DFT results

Formula	Symmetry	Case	Method	Remark	Cell volume per atom [Å3/atom]	experimental value
ZnSbS	No. 62	-	DFT-PBEsol	-	25.0	-
Tl	No. 225	-	PET-OMAD-S (machine-learned potential)	-	28.5	Tl (P63/mmc): volume = 28.57 Å³/atom (297 K, diffraction)
Sr2HfPbO6	No. 225	-	DFT-PBE	-	14.9	-
ordered PbS0.5Se0.5	No. 166	at 1 GPa	rev-vdW-DF2	-	27.4	-
Cu3VO4	I-42m	-	PET-MAD-S 1.6 (machine-learned potential)	-	11.5	-
ZrMoN2	No. 166	-	DFT-PBE	-	11.1	-
NbWS2Se2	No. 187	at 1 GPa	GFN1-xTB (tight binding)	-	17.0	-
hydrophilite (CaCl2)	-	-	DFT-PBE	-	29.1	volume = 28.09 Å³/atom (diffraction)
PtCo3Ge2Si2	No. 6	-2% uniaxial strain along [001]	PET-OMat-S (machine-learned potential)	-	13.4	-
Y2FeAlO6	No. 123	at 12 GPa	DFT-PBE	-	9.9	-
MnFeNi2	No. 123	-1% biaxial strain in the (001) plane	MEAM (force field)	-	11.5	-
LiGaHf2O6	P4/mmm	-	SevenNet-0 (machine-learned potential)	-	13.3	-
WMoS3Te	No. 156	-3% biaxial strain in the (0001) plane	PBE+D3(BJ)	-	17.8	-
Zn2SiGeP4	Pc	-	DFT-PBEsol	-	19.2	-
Al3Ni2	R-3m	+1% uniaxial strain along [0001]	EAM (force field)	-	13.6	-
cubic AlN	No. 216	-	MEAM (force field)	-	10.4	AlN (P63mc): volume = 10.43 Å³/atom (diffraction)
Mo6SbS8	No. 148	-	DFT (r2SCAN)	-	18.5	-
Cs5AgTe3	No. 189	-	PET-OMat-S (machine-learned potential)	-	57.2	-
TiMo3CN3	P3m1	-0.8% biaxial strain in the (0001) plane	DFT-PBEsol	-	9.7	-
ZrMo3S8	Pmm2	-	GFN1-xTB (tight binding)	doubtful: it relaxed to a cell whose proportions differ from the given one's by over 8%	18.7	-
SnFeGe	Ima2	spins alternating (001) planes	DFT (LDA)	-	15.6	-
In4AlGa3N7As	No. 6	-	PET-MAD-S 1.6 (machine-learned potential)	-	14.4	-
eta2-AlCu	C2/m	+2.4% biaxial strain in the (100) plane	PET-OMat-S (machine-learned potential)	-	14.4	unstrained AlCu (C2/m): volume = 14.03 Å³/atom (diffraction)
Cu2AsF	No. 115	-	PBE+D3(BJ)	doubtful: it relaxed to a cell whose proportions differ from the given one's by over 8%	14.7	-